Simulation summary

Compound  Space group  System  experiment  Theory  Computed bandgap [eV]
Sc<sub>3</sub>InN<sub>4</sub>  P4/mmm, #123  uniaxial [001] strain of +1%  -  HSEsol  1.31
Ga<sub>3</sub>AlP<sub>4</sub>  P-4m2, #115  -0.75% equibiaxial strain in (001)  -  DD-r2SCANH  2.26
Cs<sub>2</sub>Li<sub>2</sub>HfSe<sub>4</sub>  C222, #21  -  -  B3LYP+SOC  3.92
Zn<sub>2</sub>SeTe  Pmn2<sub>1</sub>, #31  -  ZnSe0.5Te0.5 (alloy, F-43m): band gap 2.3 eV  TPSS  1.11
Y2IrSi  Amm2  -2% uniaxial strain along [001]  -  AM05  0.00
Ca<sub>3</sub>Al<sub>2</sub>O<sub>6</sub>  I4/mmm, #139  P = 6 GPa  -  r²SCAN  3.31
Zn3SiAl  P63mc  on the lattice of Zn3GaAl  -  HSEsol  0.00
Al<sub>4</sub>P<sub>3</sub>As  R3m, #160  -0.5% equibiaxial strain in (0001)  -  r2SCAN+D3(BJ)  1.61
TaAu  Cmmm, #65  -  -  OFR2  0.00
CoMgSb  F-43m, #216  -  -  HSE  0.00
La<sub>2</sub>CCl  R-3m, #166  -  -  HSE  0.00
CaGeP<sub>2</sub>O<sub>8</sub>  C2/m, #12  -  -  B1WC  6.02
LuOH  R-3m  -  -  HSE  4.00
1T-PdSe<sub>2</sub>  -  uniaxial [0001] strain of -1%  unstrained PdSe2 (Pbca): band gap 0.4 eV (powder, resistivity)  rev-vdW-DF2  0.00
Ca4S3Se  P4/mmm  at 0.5 GPa  -  WC  2.04
RhAsS  P2<sub>1</sub>3, #198  -  RhAsS (phase not stated): band gap 1.2 eV  GLLB-SC  1.61
GeSi<sub>3</sub>  P2/m, #10  -  -  optB88-vdW  0.50
MgPt<sub>2</sub>Al  P4/mmm, #123  -  -  DFT-LDA  0.00
Sc2InGaN4  R3m  +1.6% uniaxial strain along [0001]  -  HSE  2.03
Ga2AlP3  C2221  -  -  GGA-PBEsol  1.47
TaSnSe<sub>2</sub>  P-6m2, #187  -  -  HISS  0.00
MAX-phase Zr<sub>2</sub>GaC  -  -  -  HISS  0.00
CdV<sub>2</sub>Te<sub>4</sub>  C2/m, #12  -  -  HSE12  0.00
SiO<sub>2</sub>  Ama2, #40  -  SiO2 (amorphous, fused silica): band gap 8.9 eV  r²SCAN  6.41